Fe2AlO4 spinel (Fd-3m); DFT (PBEsol); lattice constant a: 8.259 Å; density: 4.780 g/cm³; mean distance to the nearest neighbour: 1.868 Å; mean distance from Al to its 4 nearest neighbours: 1.790 Å; vs lab value: a = 8.31 Å (powder XRD)
Ti2CN (Pmmm), Zr_Ti defect (next to 6 N), Zr doping level: 4.17%; DFT (PBEsol); lattice constant a: 3.021 Å; lattice constant b: 4.259 Å; lattice constant c: 9.058 Å; mean distance from the doped site to its 6 nearest neighbours: 2.179 Å; change in volume per atom: 1.243 %
boron nitride (BN), Si_N defect in a sheet, 1/16 substitution; r2SCAN meta-GGA; lattice constant a: 2.510 Å; height between the outermost atoms: 1.814 Å; mean distance from the doped site to its 3 nearest neighbours: 1.952 Å; change in area per atom: 0.643 %
MgGeBr6, sheet; DFT (PBE); lattice constant a: 6.660 Å; height between the outermost atoms: 2.964 Å
SnVS2Se2, 2D sheet; DFT (PBE); lattice constant a: 3.471 Å; lattice constant b: 6.509 Å; mean distance to the nearest neighbour: 2.484 Å; height between the outermost atoms: 3.261 Å; mean distance from Sn to its 6 nearest neighbours: 2.688 Å
GaInScN3 (P3m1), Hg_Ga defect, 1/4 substitution; DFT (PBE); lattice constant a: 3.464 Å; lattice constant c: 8.426 Å; mean distance from the doped site to its 4 nearest neighbours: 2.296 Å; change in volume per atom: 2.999 %
indium(II) sulfide (InS), 2D sheet; DFT (PBEsol); lattice constant a: 3.843 Å; height between the outermost atoms: 5.157 Å
aluminium tetraoxycarbide (Al4CO4) (Cmc21), F_O defect (site 3 of 3), 1/16 substitution; DFT (PBEsol); lattice constant a: 5.804 Å; lattice constant b: 8.526 Å; lattice constant c: 9.178 Å; mean distance from the doped site to its 3 nearest neighbours: 2.014 Å; change in volume per atom: 1.056 %
Hf3S5Se (P3m1), Bi_S defect (site 4 of 5), Bi doping level: 20%; PBE+D3(BJ); lattice constant a: 3.589 Å; lattice constant c: 18.50 Å; mean distance from the doped site to its 3 nearest neighbours: 3.110 Å; change in volume per atom: 4.412 %
trigonal Te (P3221), Sb substituting for Te, 5.56% Sb; r2SCAN+D3(BJ); lattice constant a: 4.466 Å; lattice constant c: 5.868 Å; mean distance from the doped site to its 2 nearest neighbours: 2.880 Å; change in volume per atom: -1.219 %
ordered Sn0.5Ge0.5Se0.5Te0.5 (Pmn21), Bi_Sn defect, -3% biaxial strain in the (010) plane (indexed on the ordered cell), 25% Bi doping; rev-vdW-DF2; lattice constant a: 4.076 Å; lattice constant c: 4.337 Å; mean distance from the doped site to its 5 nearest neighbours: 2.985 Å; change in volume per atom: -0.918 %
tungsten monoboride (WB) (C2/c); DFT-LDA; lattice constant a: 4.385 Å; lattice constant b: 4.385 Å; lattice constant c: 8.670 Å
tetragonal tin difluoride; DFT (PBEsol); lattice constant a: 5.050 Å; lattice constant c: 8.245 Å; density: 4.950 g/cm³; mean distance to the nearest neighbour: 2.107 Å; shortest distance between two atoms: 2.107 Å; vs lab value: SnF2 (monoclinic, C2/c): density 4.87 g/cm³ (single crystal)
AlF3 (Pm-3m); DFT (PBEsol); lattice constant a: 3.626 Å; density: 2.925 g/cm³; mean distance to the nearest neighbour: 1.813 Å; mean distance from Al to its 6 nearest neighbours: 1.813 Å; vs lab value: AlF3 (R-3c): density 3.197 g/cm³ (293 K)
Ta2PdS6 (C2/m); rev-vdW-DF2; lattice constant a: 11.86 Å; lattice constant b: 3.265 Å; lattice constant c: 9.984 Å; vs lab value: a = 11.787, b = 3.272, c = 9.971 Å (diffraction, on the paper's own axes)
Al2GaPAs2 (Pm), Ge_P defect (next to 3 Al and 1 Ga), 1/4 substitution; DFT (PBE); lattice constant a: 6.907 Å; lattice constant b: 4.033 Å; lattice constant c: 9.901 Å; mean distance from the doped site to its 4 nearest neighbours: 2.474 Å; change in volume per atom: 1.468 %
cobalt triphosphide skutterudite; DFT (PBE); lattice constant a: 7.718 Å; vs lab value: a = 7.707 Å
GaBSb2 (P3m1), Pb substituting for Ga, 11.1% Pb; DFT (PBEsol); lattice constant a: 3.990 Å; lattice constant c: 6.774 Å; mean distance from the doped site to its 4 nearest neighbours: 2.801 Å; change in volume per atom: 2.090 %
RuLi2Sb2 (Cmcm), Sn_Sb defect, Sn doping level: 25%; DFT (PBEsol) (remark: doubtful); lattice constant a: 6.118 Å; lattice constant b: 13.45 Å; lattice constant c: 5.075 Å; mean distance from the doped site to its 10 nearest neighbours: 3.042 Å; change in volume per atom: -0.121 %
ordered Ge0.25Si0.75 (Pmma), Ga_Si defect (site 3 of 3), 1/24 substitution; r2SCAN meta-GGA; lattice constant a: 3.897 Å; lattice constant b: 3.868 Å; lattice constant c: 11.03 Å; mean distance from the doped site to its 4 nearest neighbours: 2.400 Å; change in volume per atom: 0.487 %
ordered Sn0.5Ge0.5S0.5Te0.5 (R3m); DFT (PBEsol); lattice constant a: 4.106 Å; lattice constant c: 20.48 Å; density: 5.849 g/cm³; mean distance to the nearest neighbour: 2.784 Å; shortest distance between two atoms: 2.740 Å
Ge2SSe3 (C2), P substituting for Se (site 1 of 2), under +2% of biaxial strain in the (100) plane ({001} on the underlying tetragonal axes), 1 in 18; DFT (PBE); lattice constant a: 10.94 Å; lattice constant b: 6.189 Å; lattice constant c: 6.064 Å; mean distance from the doped site to its 2 nearest neighbours: 2.363 Å; change in volume per atom: -0.285 %
CuCd2GaSe4 (I-42m); DFT (PBE); lattice constant a: 5.910 Å; lattice constant c: 11.93 Å
VZrF6 (I4/mmm), La_Zr defect, 1/4 substitution; DFT (PBEsol); lattice constant a: 5.792 Å; lattice constant c: 8.188 Å; mean distance from the doped site to its 6 nearest neighbours: 2.243 Å; change in volume per atom: 4.453 %
In2CTe (R3m); DFT (PBE); lattice constant a: 4.012 Å; lattice constant c: 22.11 Å
ordered In0.5Ga0.5S0.125Se0.875 (Pm), Pb_Ga defect (site 2 of 4), Pb doping level: 12.5%; PBE+D3(BJ); lattice constant a: 6.769 Å; lattice constant b: 3.932 Å; lattice constant c: 16.36 Å; mean distance from the doped site to its 4 nearest neighbours: 2.809 Å; change in volume per atom: 2.566 %
Mn2SrO4 (C2/c), Fe_Mn defect (site 1 of 2), 1/8 substitution; DFT (PBE); lattice constant a: 8.377 Å; lattice constant b: 9.825 Å; lattice constant c: 6.002 Å; mean distance from the doped site to its 4 nearest neighbours: 1.844 Å; change in volume per atom: -0.124 %
TiNiSn (I-4m2), Nb substituting for Ti, under +0.75% of biaxial strain in the (001) plane, 25% Nb; DFT (PBE); lattice constant a: 4.238 Å; lattice constant c: 5.944 Å; mean distance from the doped site to its 4 nearest neighbours: 2.573 Å; change in volume per atom: 0.388 %
AlY3N4 (R-3m); DFT (PBEsol); lattice constant a: 3.326 Å; lattice constant c: 32.10 Å
GaIn2As2Sb (P3m1), Si_As defect (next to 4 In), 1/8 substitution; DFT (PBE); lattice constant a: 4.345 Å; lattice constant c: 10.88 Å; mean distance from the doped site to its 4 nearest neighbours: 2.575 Å; change in volume per atom: -0.973 %
FeLaSi (P4/nmm); DFT (PBE); lattice constant a: 4.091 Å; lattice constant c: 7.226 Å; vs lab value: a = 4.052, c = 7.179 Å (Cu2Sb type)
ordered K0.8Na0.2Cl (I4/m); DFT (PBEsol); lattice constant a: 9.631 Å; lattice constant c: 6.135 Å